Computed values

[MS2] tetragonal Fe2B in I4/mcm: spin moment of Fe = 2.22 μB; vs observed: ordered moment 1.9 μB (tetragonal CuAl2-type, for Fe)
[OFR2] tetragonal Fe2As in P4/nmm: spin moment of Fe = 2.59 μB; vs observed: ordered moment 1.28 μB (Cu2Sb type, for Fe, M(I) site)
[revPBE] BaFe2Se3 in Pnma: spin moment of Fe = 2.96 μB; vs observed: ordered moment 2.8 μB (orthorhombic Pnma, powder, for Fe, neutron scattering)
[r²SCAN] trigonal FeBr2 in P-3m1: spin moment of Fe = 3.57 μB; vs observed: ordered moment 3.9 μB (for Fe)